We ran DFT (PBEsol) on Ta2Mn3Al in P4/mmm (-3.6% biaxial strain in the (110) plane) and found that its unit cell dimension a is 3.025 Å, its lattice constant c is 8.459 Å, its ρ is 11.90 g/cc, its average distance from each atom to its closest neighbor is 2.489 Å, its shortest Ta–neighbor distance in the first coordination shell is 2.508 Å and its first-shell Ta bond distance (max.) is 3.025 Å. We ran DFT (r2SCAN) on Ti₃MoAl₂ in Cmmm (same cell size and shape as Ti₃MoGa₂) and found that its average distance from each atom to its closest neighbor is 2.701 Å and its mean distance between the aluminum site and the 14 closest atoms is 2.922 Å. We ran MACE-MPA-0 (machine-learned potential) on MnZnCd₂In₃ in C2/m and found that its heat of formation is 0.14 eV per atom. When CrB2 (P6/mmm) is measured, the ordered moment is 0.5 μB (hexagonal C32 (AlB2-type), single crystal, for Cr, neutron scattering). When AlB2-type CrB₂ is calculated with OFR2, the electronic density of states near the Fermi level (within about 0.2 eV) is 0.601 states/eV per atom, the average electron speed at the Fermi level is 3.099 10⁵ m/s, the degree of spin polarisation around EF is 54.19 % and the maximum atom-resolved spin moment is 1.788 μ_B. As measured, C4H9NO3 (P212121) has a volume of 8.38 Å³/atom (100 K, diffraction). When C4H9NO3 in P212121 is calculated with HSE06+D3, the volume per atom is 7.7 Å³/atom. We ran HSE06+D3 on Ga₂TeSe in P3m1 and found that its bulk elastic modulus is 23 GPa. When Ta₃Pd₂ in I4/mmm is calculated with AM05, the volume per atom is 16.3 Å³/atom. We ran mBEEF on C₁₀H₄O₂Se₄ in P1̄ (same cell size and shape as C₁₀H₄O₂S₄) and found that its theoretical band gap is 0.74 eV. We ran DFT (PBEsol) on LuNiPd₃In in R3m and found that its ρ is 11.32 g/cc, its average distance from each atom to its closest neighbor is 2.665 Å, its unit cell dimension a is 5.284 Å, its lattice constant c is 12.16 Å and its mean distance between the lutetium site and the 16 closest atoms is 3.071 Å. When CaAlF₅ in Immm (same cell size and shape as CaCoF₅) is calculated with DFT (r2SCAN) (remark: doubtful), the mh* (harmonic average over directions) is 7.114 mₑ. We ran hybrid DFT (HSE06) on Cu₃AgAl₄O₈ in R3̄m and found that its conduction-band effective mass is 0.64 mₑ. We ran DFT (r2SCAN) on Zr₂TiV₆Mn₃ in Immm (ε_[001] = +1%, uniaxial) and found that its volume per atom is 14.2 Å³/atom. When ZrVMo₂N₄ in P2/m (P2/m ordered phase, 22% dissimilar pairs) is calculated with PET-OMAD-S (machine-learned potential), the volume per atom is 10.0 Å³/atom. When Mg₃Hg₂S₄Se in I4̄m2 is calculated with hybrid DFT (HSE06), the theoretical band gap is 1.63 eV. When InB₄NP₄ in R3m (same cell size and shape as GaB₄NP₄) is calculated with DFT (r2SCAN), the electronic density of states near the Fermi level (within about 0.2 eV) is 0.222 states/eV per atom. Experimentally, unstrained SnS (alpha-SnS, orthorhombic Pnma) has a band gap of 1.05 eV. We ran GW (G0W0@r²SCAN) on beta-SnS in Cmcm (+2% biaxial strain in the (010) plane, other dimensions held) and found that its theoretical band gap is 1.24 eV.